DFT results

According to GGA-PBEsol, monoclinic CaY2Se4 in P2/m has an aggregate shear-wave velocity V_S of 2.534 km/s and a Θ_D (elastic) of 277.1 K.
At the r²SCAN level, a neutral missing Pd atom (next to 3 Al and 6 Y) in trigonal YPdAl in P31m (relative to the pure elements, supercell of 27 atoms) shows a ΔE_f of 2.28 eV.
At the PBEsol+D3 level, the (010) surface of MgCd2ZnS4 in Cm (8.0 Å film) shows a calculated E_g (direct) of 2.541 eV.
According to rev-vdW-DF2, a freestanding sheet of orthorhombic SnGeSe2 in Pmc21 (1 layer thick) (remark: doubtful) has an electron affinity of 3.85 eV.
At the rev-vdW-DF2 level, the (111) surface plane of fcc Rh (6.6 Å thick layer) shows a surface energy per unit area of 2.42 J/m².
According to MACE-MPA-0 (machine-learned potential), monoclinic Cr2TiS4 in C2/m has a volume of 17.1 Å^3/atom.
According to PET-MAD-S 1.6+D3(BJ) (machine-learned potential), wurtzite HgSe has a volume of 29.3 Å^3/atom. As measured, HgSe (F-43m) has a volume of 28.07 Å³/atom (diffraction).
According to BLYP, spinel Cd2SiO4 has a volume of 12.7 Å^3/atom.
At the PBE+D3(BJ) level, the (11-20) surface plane of trigonal In2BAs3 in P3m1 (4.1 Å thick layer) shows an IP of 5.28 eV.
At the vdW-DF-C09 level, substitutional Si on the Bi site in cubic IrInBi in F-43m (1 out of 8) shows a mean density of states in a window of roughly ±0.4 eV centred on E_F of 0.479 states/eV per atom.
According to r²SCAN+rVV10, substitutional Pb on the Pt site (next to 5 Ge, 4 Ni and 1 Si) in monoclinic Pt2Ni2SiGe3 in Pm (1 out of 8) has a mean density of states in a window of roughly ±0.4 eV centred on E_F of 0.377 states/eV per atom.
At the GGA-PBEsol level, orthorhombic Hf3AlC in Cmcm shows a mean density of states in a window of roughly ±0.4 eV centred on E_F of 0.569 states/eV per atom.